{"formula": "CaZn2P2", "sg": "P-3m1", "xc": "DFT (PBE)", "volume [Å³/atom]": 19, "expt.": "volume = 19.31 Å³/atom (diffraction)"}
{"formula": "Ga8P3NAs4", "sg": "R3m", "case": "+1.5% biaxial strain in the (0001) plane, other dimensions held", "xc": "HSE06 hybrid DFT", "remark": "doubtful: it includes the strain energy of another functional's geometry", "energy relative to the unstrained cell [meV/atom]": 0.779}
{"formula": "ZrWO5", "sg": "I4mm", "xc": "SevenNet-l3i5 (machine-learned potential)", "volume [Å³/atom]": 20}
{"formula": "WMn2Sn", "sg": "Fm-3m", "xc": "DFT-LDA", "remark": "doubtful", "density of states within about 0.2 eV of the Fermi level [states/eV per atom]": 0.343}
{"formula": "TiMo3N4", "sg": "P-6m2", "xc": "PET-MAD-S 1.6 (machine-learned potential)", "bulk modulus [GPa]": 259}
{"formula": "W2MoO9", "sg": "P4/mmm", "xc": "MS2", "remark": "doubtful: it includes the strain energy of another functional's geometry", "energy of formation [eV/atom]": -2.1}
{"formula": "TiSiO4", "sg": "I-4", "case": "on the lattice of SnSiO4", "xc": "DFT (PBE)", "calculated smallest direct gap [eV]": 4.313}
{"formula": "Hg3Sb", "sg": "Pmmm", "xc": "PBE+D3(BJ)", "calculated band gap [eV]": 0.0}
{"formula": "ordered HgS0.5Se0.5", "sg": "P63mc", "xc": "DFT (PBE)", "lowest optical phonon at the zone centre (negative if imaginary) [cm⁻¹]": 19.09}
{"formula": "ordered Sr0.5Ca0.5F2", "sg": "P4/nmm", "xc": "GW (G₀W₀@PBE)", "calculated band gap [eV]": 10.4}
{"formula": "ZrSiC2", "sg": "P63mc", "case": "on the lattice of TiSiC2", "xc": "HSE06 hybrid DFT", "calculated smallest direct gap [eV]": 0.958}
{"formula": "w-BN", "sg": "P63mc", "case": "+2.4% biaxial strain in the (0001) plane", "xc": "PET-OMAD-S (machine-learned potential)", "energy relative to the unstrained cell [meV/atom]": 20.57, "mean in-plane stress, positive in tension [GPa]": 22.02}
{"formula": "SnZnSSe", "case": "free-standing 2D crystal", "xc": "DFT (PBEsol)", "remark": "doubtful", "electron affinity [eV]": 4.7}
{"formula": "HfZr3Si2Ge2", "sg": "Pm", "case": "on the lattice of HfTi3Si2Ge2", "xc": "optB86b-vdW", "density of states within about 0.2 eV of the Fermi level [states/eV per atom]": 0.203}
{"formula": "alpha-alane (AlH3)", "xc": "PET-OMat-S+D3(BJ) (machine-learned potential)", "volume [Å³/atom]": 8, "expt.": "AlH3 (Pnnm): volume = 9.52 Å³/atom (293 K, diffraction)"}
{"formula": "PbSrTi2O6", "sg": "Fm-3m", "case": "on the lattice of BaSrTi2O6", "xc": "SevenNet-0 (machine-learned potential)", "longitudinal speed of sound in a polycrystal [km/s]": 6.479, "transverse speed of sound in a polycrystal [km/s]": 3.688, "elastic Debye temperature [K]": 522.9}
{"formula": "ScHS2", "sg": "Cmc21", "case": "+1.5% biaxial strain in the (010) plane", "xc": "DFT-LDA", "calculated smallest direct gap [eV]": 1.595}
{"formula": "LaFeO3", "sg": "Pm-3m", "xc": "DFT (PBEsol)", "density [g/cm³]": 7.307, "mean distance to the nearest neighbour [Å]": 2.061, "lattice constant a [Å]": 3.807, "shortest distance from Fe to another atom [Å]": 1.903, "expt.": "LaFeO3 (orthorhombic perovskite, Pbnm setting, Pnma): density = 6.656 g/cm³ (X-ray density)"}
{"formula": "SnPtS4", "case": "free-standing 2D crystal", "xc": "r2SCAN meta-GGA", "remark": "doubtful: it includes the strain energy of another functional's geometry", "energy of formation [eV/atom]": -0.5}
{"formula": "SnSe", "sg": "I4/mmm", "xc": "rev-vdW-DF2", "density [g/cm³]": 6.029, "mean distance to the nearest neighbour [Å]": 3.003, "lattice constant a [Å]": 4.248, "lattice constant c [Å]": 6.035, "mean distance from the Se site to its 4 nearest neighbours [Å]": 3.004, "expt.": "SnSe (orthorhombic distorted rock salt, Pnma): density = 6.18 g/cm³ (300 K)"}
{"formula": "Ti4CrFe2Ni", "sg": "R3m", "xc": "DFT (PBEsol)", "remark": "doubtful: it includes the strain energy of another functional's geometry", "energy of formation [eV/atom]": -0.3}
{"formula": "PrFeTl", "sg": "Pnma", "xc": "DFT (PBE)", "volume [Å³/atom]": 24}
{"formula": "PbSi7", "sg": "R3m", "xc": "GFN1-xTB (tight binding)", "density of states within about 0.2 eV of the Fermi level [states/eV per atom]": 0.231}
{"formula": "LaScInBiO6", "sg": "Pm", "xc": "DFT (PBEsol)", "mean distance from the In site to its 5 nearest neighbours [Å]": 2.123}